With r2SCAN meta-GGA, we obtain for antifluorite Mg2Ge a high-frequency dielectric constant ε∞ of 13.0. As measured, it has an electronic permittivity of 13.9.
Calculations on hübnerite (MnWO4) (at the r2SCAN+U geometry) with r2SCAN+U with independent particles and HSE06's gap yield a high-frequency dielectric constant ε∞ of 5.06. In the lab, it shows an electronic permittivity of 6.25 (monoclinic wolframite-type, single crystal, along c, 10 K, polarized infrared reflectivity).
With DFT-LDA, we obtain for rutile ZnF2 (P42/mnm) a high-frequency dielectric constant ε∞ of 2.63.
Calculations on Dy3Ga5O12 garnet with DFT (PBE) yield a high-frequency dielectric constant ε∞ of 4.19.
Calculations on eulytine-type Bi4Ge3O12 with r2SCAN meta-GGA yield a high-frequency dielectric constant ε∞ of 4.18. In the lab, Bi4Ge3O12 (I-43d) shows an electronic permittivity of 4.33 (at room temperature, by infrared reflectivity, on a single crystal).
Calculations on wolframite NiWO4 (at the r2SCAN+U geometry) with HSE06 hybrid DFT (remark: on the structure from r²SCAN+U) yield a high-frequency dielectric constant ε∞ of 4.94.
Calculations on ZnCr2O4 (Fd-3m) (on the r2SCAN+rVV10 structure) with HSE06 hybrid DFT (remark: on the structure from r²SCAN+rVV10) yield a high-frequency dielectric constant ε∞ of 4.36.
With r2SCAN meta-GGA, we obtain for 3C-SiC a high-frequency dielectric constant ε∞ of 6.49. As measured, it has an electronic permittivity of 6.52 (3C, 300 K).
Calculations on Sr2YNbO6 (P21/c) with RPBE yield a high-frequency dielectric constant ε∞ of 4.54.
With PBE+D3, we obtain for 1:2 ordered perovskite Ba3MgNb2O9 a high-frequency dielectric constant ε∞ of 4.86.
Calculations on NaBa4Sb3O12 (Im-3m) (crystal structure from r2SCAN with D4 dispersion) with r2SCAN meta-GGA yield a high-frequency dielectric constant ε∞ of 3.98.
With revPBE+D3, we obtain for CdCl2-type NiCl2 (remark: D3 may have made this false) a high-frequency dielectric constant ε∞ of 5.24.
With RPBE, we obtain for LiBa4Ta3O12 (P63mc) a high-frequency dielectric constant ε∞ of 4.55.
With BLYP, we obtain for double perovskite La2MgTiO6 a high-frequency dielectric constant ε∞ of 5.06.
With r2SCAN+rVV10 with independent particles and HSE06's gap, we obtain for zincblende GaSb (F-43m) (geometry from r2SCAN plus rVV10 nonlocal correlation) a high-frequency dielectric constant ε∞ of 13.7. Experimentally, it has an electronic permittivity of 14.44.
With r2SCAN meta-GGA, we obtain for Ag6Mo10O33 (P-1) (on the r2SCAN+rVV10 structure) a high-frequency dielectric constant ε∞ of 5.18.
With DFT (PBE), we obtain for CuN3 (I41/a) a high-frequency dielectric constant ε∞ of 3.69.
Calculations on beta-LiGaO2 (r2SCAN-optimized structure) with r2SCAN with independent particles and G0W0's gap yield a high-frequency dielectric constant ε∞ of 2.79. In experiments on it, the electronic permittivity is 3.05 (along a).
With DFT-LDA, we obtain for NbSbO4 (Pna21) a high-frequency dielectric constant ε∞ of 6.52.
With revPBE, we obtain for rocksalt RbCl (Fm-3m) a high-frequency dielectric constant ε∞ of 2.16. As measured, it has an electronic permittivity of 2.2 (NaCl type, infrared reflectivity oscillator fit).
Calculations on Ag2MoO4 (Fd-3m) with revPBE yield a high-frequency dielectric constant ε∞ of 4.74.
Calculations on wurtzite GaN (P63mc) with r2SCAN meta-GGA yield a high-frequency dielectric constant ε∞ of 5.40. In experiments on it, the electronic permittivity is 5.35 (hexagonal, 298 K).
Calculations on TlCl (Pm-3m) with r2SCAN meta-GGA yield a high-frequency dielectric constant ε∞ of 4.93. As measured, TlCl (Pm-3m) has an electronic permittivity of 4.76 (293 K).
With r2SCAN meta-GGA, we obtain for alpha-GeSe (geometry from r2SCAN plus rVV10 nonlocal correlation) a high-frequency dielectric constant ε∞ of 12.7.
With HSEsol, we obtain for BaTm2CuO5 (Pnma) a high-frequency dielectric constant ε∞ of 4.24.
Calculations on layered perovskite Nd2Ti2O7 with HSEsol yield a high-frequency dielectric constant ε∞ of 4.74.
With DFT (PBEsol), we obtain for BeAlSiO4(OH) (P21/c) a high-frequency dielectric constant ε∞ of 2.92.
Calculations on B1 RbI with revPBE yield a high-frequency dielectric constant ε∞ of 2.53. Experiment gives it an electronic permittivity of 2.6 (table mostly at 300 K).
Calculations on LiNb3O8 (P21/c) with PBE0 yield a high-frequency dielectric constant ε∞ of 4.70.
With DFT-LDA, we obtain for PbF2 (Fm-3m) a high-frequency dielectric constant ε∞ of 3.46. In experiments on it, the electronic permittivity is 2.9 (fluorite, approximate value).
With HSE06+D3, we obtain for griceite (LiF) a high-frequency dielectric constant ε∞ of 1.98. In experiments on it, the electronic permittivity is 1.92 (rocksalt, long-wavelength electronic).
Calculations on orthoferrite YbFeO3 with HSE06+D3 yield a high-frequency dielectric constant ε∞ of 5.05.